r2SCAN predicts that Rh₂FeAl in Fm3̄m, #225 has a cell volume per atom of 13.3 Å³/atom.
anisotropic Eliashberg theory in PBEsol predicts that ThIr₂Ge₂ in P4/nmm, #129 has a superconducting transition temperature from anisotropic Eliashberg theory of 3.2 K.
HSE06 gives copper zinc silicon sulfide in Pmn2₁, #31 a cell volume per atom of 18.3 Å³/atom. Experiment gives it a volume of 18.26 Å³/atom (296 K, diffraction).
r2SCAN+rVV10 predicts that Tl₂AcAuTe₃ in R3m, #160 has a cell volume per atom of 35.1 Å³/atom.
r2SCAN gives Sr₂O(CO₃) in Amm2, #38 a cell volume per atom of 15.1 Å³/atom.
r2SCAN+rVV10 gives lithium zinc phosphide in P6₃mc, #186 a maximum thickness-extensional electromechanical coupling k_t² of 2.6 %, a largest d33 over all crystal orientations of 6.3 pC/N, a maximum longitudinal piezoelectric stress coefficient of 0.79 C/m², a maximum longitudinal piezoelectric voltage coefficient of 36.7 mV m/N, a hydrostatic charge constant (dh) of 7.1 pC/N and a largest shear piezoelectric strain constant of 12.4 pC/N.
r2SCAN+rVV10 gives PbLa₂S₄ in I4̄2d, #122 a ΔHf of -2.00 eV per atom.
r2SCAN+rVV10 gives vacancy-ordered double perovskite rubidium hafnium chloride a cell volume per atom of 28.0 Å³/atom.